First-principles data

Stillinger-Weber (force field) gives HgZnTe2 in P-4m2 (+1.5% biaxial strain in the (110) plane) (remark: without LO-TO splitting) a highest zone-center phonon frequency of 258 cm⁻¹. DFT (PBEsol) gives Ti2V3Mo3 in Pmm2, orthorhombic a calculated band gap of 0.0 eV. r2SCAN meta-GGA gives ordered Al0.5In1.5O3 in R-3, rhombohedral (R3 order with 12% unlike pairs) a mean electron effective mass of 0.23 electron masses. PET-MAD-S 1.6 (machine-learned potential) gives ordered Sn0.75Ge0.25O2 in Pmmm, orthorhombic a volume of 11 Å³ per atom. When Hf0.5Ti0.5O2 (orthorhombic, Pbcn) is measured, the refractive index is 2.2 (film, at 550 nm, annealed, XPS Hf:Ti 0.38:0.62). r2SCAN+D3(BJ)-ATM gives ordered Hf0.5Ti0.5O2 in Pmc2_1, orthorhombic (+1.5% biaxial strain in the (100) plane, other dimensions held) a mean electronic relative permittivity of 3.431 and a long-wavelength refractive index (mean over directions) of 1.852. DFT-LDA predicts that a sheet of PbO has an ionization potential of 5.0 eV. r2SCAN meta-GGA predicts that RuCoNiAl6 in Imm2, orthorhombic has a formation energy of -0.3 eV per atom. DFT (PBE) gives CsCl-type cobalt monosilicide in Pm-3m, cubic (on the lattice of CoAl) a density of states within about 0.2 eV of the Fermi level of 0.787 states/eV per atom, a mean Fermi velocity of 2.613 10⁵ m/s, a spin polarisation near the Fermi level of -56.61 % and a largest spin moment on one atom of 0.670 μB. PBE+D3(BJ) predicts that HfSSe in P3m1, trigonal (at 1 GPa) has a lattice constant a of 3.638 Å, a lattice constant c of 5.825 Å, a density of 7.201 g/cm³, a mean distance to the nearest neighbour of 2.572 Å, a shortest distance from Hf to its first shell of neighbours of 2.528 Å and a longest distance from Hf to its first shell of neighbours of 2.661 Å. DFT-LDA predicts that 1T-HfS2 in P-3m1 (-0.5% biaxial strain in the (0001) plane) has a lowest optical phonon at the zone centre (negative if imaginary) of 154.2 cm⁻¹. Measurements on KInTe2 (I4/mcm) find a volume of 33.53 Å³/atom (diffraction). PET-MAD-S 1.6 (machine-learned potential) predicts that KInTe2 in I4/mcm has a volume of 35 Å³ per atom. As measured, unstrained OsSbS (P21/c) has a band gap of 1.2 eV (powder, 300 K, handbook value). HSE06@PBE predicts that OsSbS in P21/c (+1.5% uniaxial strain along [100]) has a calculated smallest direct gap of 1.969 eV. r2SCAN meta-GGA predicts that Ge5HfN8 in Pm (remark: doubtful) has a hole mass (harmonic mean over directions) of 1.650 m_e. DFT (PBE) predicts that NaLaTi2O6 in P4/mmm has a formation energy of -3.0 eV per atom. PET-MAD-S 1.6 (machine-learned potential) gives In2PSb in Pmn21 a volume of 30 Å³ per atom. r2SCAN meta-GGA predicts that ordered Mg0.25Cd0.75Se in Amm2, orthorhombic has a hole mass (harmonic mean over directions) of 0.353 m_e. SevenNet-l3i5 (machine-learned potential) gives PtPdGe in P-62m a shear modulus (Hill average) of 21.59 GPa, a Young's modulus (Hill average) of 61.93 GPa, an elastic constant C11 of 198.9 GPa, an elastic constant C12 of 151.4 GPa, an elastic constant C13 of 142.5 GPa and an elastic constant C33 of 165.1 GPa. DFT-LDA predicts that TeMoO6 in P4/mbm has a density of 5.258 g/cm³, a mean distance to the nearest neighbour of 1.885 Å, a lattice constant a of 5.178 Å, a lattice constant c of 7.527 Å and a mean distance from the Te site to its 5 nearest neighbours of 1.899 Å. PET-MAD-S 1.6 (machine-learned potential) predicts that In2GaSb3 in Imm2 (-3% uniaxial strain along [010]) has an energy relative to the unstrained cell of 6.143 meV/atom and a uniaxial stress, positive in tension of -1.964 GPa. rev-vdW-DF2 predicts that PbZnS2 in R-3m, rhombohedral has a density of 5.488 g/cm³, a mean distance to the nearest neighbour of 2.510 Å, a lattice constant a of 3.929 Å, a lattice constant c of 45.73 Å and a mean distance from the S site to its first shell of neighbours of 2.962 Å. r2SCAN meta-GGA predicts that GeSi11 in Cm, monoclinic (-0.8% biaxial strain in the (001) plane) has a volume of 20 Å³ per atom. HSE06 hybrid DFT gives a free-standing 2D crystal of Sc2SeTe2 (-2.4% uniaxial strain in its plane, at right angles to a shortest lattice vector) (remark: doubtful) an electron affinity of 4.4 eV. DFT (PBE) predicts that MnPtPd2Co4 in Pmmm, orthorhombic has a density of 11.07 g/cm³, a mean distance to the nearest neighbour of 2.629 Å, a lattice constant a of 3.721 Å, a lattice constant b of 3.741 Å, a lattice constant c of 7.528 Å and a mean distance from the Co site to its 12 nearest neighbours of 2.646 Å. Experimentally, NiO (rocksalt, Fm-3m) has a hole mass of 6 m_e. revPBE gives NiO (nickel oxide) in R-3m, rhombohedral (remark: doubtful) a hole mass (harmonic mean over directions) of 1.087 m_e. r2SCAN meta-GGA gives HfTaNb2N4 in P3m1 a volume of 11 Å³ per atom. DFT-LDA predicts that Ba2AgSb in Fm-3m, cubic (+1% biaxial strain in the (110) plane) (remark: doubtful: the gap is so narrow that the bands may be crossed or inverted) has a calculated band gap of 0.1 eV. optB88-vdW gives a sheet of GeBi2Te4 (+1% biaxial strain in its plane) (remark: doubtful) an ionization potential of 4.9 eV. DFT (PBEsol) gives alpha-quartz SiO2 in P3121 (-3% biaxial strain in the (0001) plane, other dimensions held) a mean distance to the nearest neighbour of 1.619 Å, a shortest distance from O to its first shell of neighbours of 1.619 Å and a longest distance from O to its first shell of neighbours of 1.624 Å. WC gives Ti2PtNiSi4 in Pm (-0.5% biaxial strain in the (010) plane) a calculated band gap of 0.0 eV. DFT (PBE) predicts that Mn3RhN in Pm-3m, cubic (at 12 GPa) (remark: without LO-TO splitting) has a highest zone-center phonon frequency of 613 cm⁻¹. DFT (PBEsol) predicts that K4PI in R-3m (remark: doubtful: differences from other cells or methods may come from unequal k-meshes, smearings or other settings) has an elastic constant C44 of 5.55 GPa. DFT (PBEsol) predicts that TlAl2CAs in P4mm, tetragonal (+3% biaxial strain in the (001) plane) has a lattice constant a of 3.960 Å, a lattice constant c of 6.597 Å, a density of 5.543 g/cm³, a mean distance to the nearest neighbour of 2.289 Å, a shortest distance from As to its first shell of neighbours of 2.521 Å and a longest distance from As to its first shell of neighbours of 2.521 Å.